Computed values

Calculations on WC-type vanadium nitride (space group P6̄m2) with PBE yield a V/N of 8.6 Å^3/atom. When VN (Fm-3m) is measured, the volume is 8.77 Å³/atom (diffraction).
With HSE06, we obtain for Cs2Si2S5 (space group I-42m) a calculated VBM–CBM gap of 4.45 eV.
Calculations on rhombohedral CdNiF₆ (space group R3̄) with r2SCAN yield a V/N of 12.2 Å^3/atom.
With r2SCAN, we obtain for monoclinic SrSb₂ (space group P2₁/m) an E_f of -0.81 eV atom⁻¹.
With r2SCAN, we obtain for trigonal Co₂H (space group P3̄m1) a maximum local magnetic moment of 1.72 Bohr magnetons, a saturation magnetic polarisation Js of 1.69 T, a magnitude of the spin polarisation of the Fermi-level density of states of 64 % and an energy change from FM to the most stable non-FM ordering of 94 meV per magnetic atom.
Calculations on hexagonal Ca₂Ir₃Pt₆B₆ (space group P6/mmm) with r2SCAN yield an E_f of -0.51 eV atom⁻¹.
With r2SCAN, we obtain for cubic Th₆MgZnC₂ (space group Fm3̄m) a bulk modulus of 82 GPa.
Calculations on sulvanite copper niobium sulfide (space group P4̄3m) with G0W0@r2SCAN yield a calculated direct–fundamental quasiparticle gap difference (G₀W₀, electron–hole interaction neglected) of 0.39 eV.
With HSEsol, we obtain for monoclinic YAgSn₂Se₄ (space group C2/m) a calculated VBM–CBM gap of 1.12 eV.
With r2SCAN, we obtain for tetragonal HfPdGa₅ (space group P4/mmm) a bulk modulus of 108 GPa.
With r2SCAN+rVV10, we obtain for monoclinic Te₂S₇ (space group C2) a total magnetic moment per atom of 0.00 μB per atom.
With r2SCAN+U, we obtain for monoclinic CrNbCl₂F₄ (space group C2/c) a maximum local magnetic moment of 3.01 Bohr magnetons, a saturation magnetic polarisation Js of 0.06 T and an energy change from FM to the most stable non-FM ordering of -5 meV per magnetic atom.
Calculations on monoclinic Hf₂OSe₃ (space group P2₁/m) with HSE06 yield a calculated minimum direct energy gap of 1.32 eV.
With rev-vdW-DF2, we obtain for monoclinic C₂H₂Cl₂ (space group P2₁/c) a mass density of 1.67 g/cm^3 and a signed distance to the hull of all other phases (positive above) of 302 meV atom⁻¹.
With evGW0 from r2SCAN, we obtain for pyrite-type SiN₂ a minimum vertical QP gap in eigenvalue-only self-consistent GW with fixed W (evGW0) of 8.07 eV.
Calculations on triclinic Au₂O(PO₄) (space group P1̄) with r2SCAN+rVV10, under hydrostatic pressure yield a bulk modulus under hydrostatic pressure of 19 GPa.
Calculations on monoclinic OH₂Cl₂ (space group Cm) with rev-vdW-DF2 yield a mass density of 1.87 g/cm^3 and a signed distance to the hull of all other phases (positive above) of 52 meV atom⁻¹.
Calculations on CrSeI (space group Pmmn) with r2SCAN+rVV10 yield a V/N of 27.4 Å^3/atom.
With r2SCAN+U+rVV10, we obtain for CsWCl4 (space group Cmcm) a mass density of 3.95 g/cm^3.
With r2SCAN+rVV10, we obtain for CsMgSb (space group P63/mmc) a mass density of 3.83 g/cm^3, a signed distance to the hull of all other phases (positive above) of 135 meV atom⁻¹ and a cohesive energy (E_coh) of 2.42 eV atom⁻¹.
Calculations on orthorhombic Li₆Cd₃As₄ (space group Pmm2) with r2SCAN yield a total magnetic moment per atom of 0.00 μB per atom.
With r2SCAN, we obtain for hexagonal NaZnN (space group P6̄m2) a mass density of 4.13 g/cm^3, a cohesive energy (E_coh) of 2.54 eV atom⁻¹ and a DOS(EF) of 0.011 per eV per atom.
Calculations on orthorhombic HfCo₂P₂ (space group Pnma) with r2SCAN yield a modulus of rigidity of 96 GPa and a modulus of elasticity of 248 GPa.
Calculations on tetragonal Li₂FePdO₄ (space group I4̄m2) with r2SCAN yield a V/N of 9.2 Å^3/atom.